{"compound": "Ag2Ca", "space_group": "Imma, no. 74", "method": "r²SCAN+SOC", "density of states within about 0.4 eV of the Fermi energy [states/eV per atom]": 0.393}
{"compound": "Sc2PdAu", "space_group": "P4/mmm", "system": "neutral Pd vacancy, 32-atom cell", "method": "DFT-PBEsol", "density of states within about 0.4 eV of the Fermi energy [states/eV per atom]": 0.827}
{"compound": "low cristobalite (O2Si)", "system": "(001) slab, 12.3 Å thick film", "method": "N12-SX", "calculated E_g (direct) [eV]": 5.711, "observed": "bulk O2Si (P42/mnm): optical gap 8.75 eV (single crystal, 290 K, optical absorption threshold)"}
{"compound": "Co3MoTi4", "space_group": "P4/mmm, no. 123", "system": "(110) slab, 6.4 Å thick film", "method": "DFT-r2SCAN", "E_vac − E_F [eV]": 4.31}
{"compound": "Rh8Sn", "space_group": "I4/mmm, no. 139", "method": "PBEsol+DMFT", "highest long-lived on-site d-electron moment in the paramagnetic (PM) phase [μB]": 0.184, "largest equal-time local magnetic moment of any d shell [μB]": 1.306, "effective mass enhancement": 1.260}
{"compound": "BeCN2", "space_group": "I-4m2, no. 119", "system": "(100) slab, 14.8 Å thick film", "method": "DFT-r2SCAN", "calculated E_g (direct) [eV]": 4.550}
{"compound": "InNb3", "space_group": "P4/mmm, no. 123", "system": "Sn atom occupying an In lattice site (SnIn), 1 out of 8", "method": "r²SCAN+SOC", "substitutional energy [eV]": -0.24}
{"compound": "Al3Cu2Rh", "space_group": "P-3m1, no. 164", "method": "HISS", "calculated E_gap [eV]": 0.00}
{"compound": "ordered Sn0.5Ge0.5", "space_group": "P6_3mc, no. 186", "system": "(10-10) slab, 15.0 Å thick hydrogen-passivated film", "method": "vdW-DF3-opt1", "ionization energy [eV]": 4.54}
{"compound": "Cu4Pd5", "space_group": "I4/mmm, no. 139", "method": "DFT-HSE06", "density of states within about 0.2 eV of the Fermi energy [states/eV per atom]": 0.342}
{"compound": "CoPdY4", "space_group": "C2/c, no. 15", "system": "(001) slab, 5.1 Å thick film", "method": "DFT-HSE06", "E_vac − E_F [eV]": 2.79}
{"compound": "Ca2BiSbO6", "space_group": "R3", "system": "neutral O vacancy (4-fold site), 40-atom cell, from the pure elements", "method": "optB86b-vdW", "remark": "doubtful: it includes the strain energy of another functional's geometry", "formation energy [eV]": 4.15}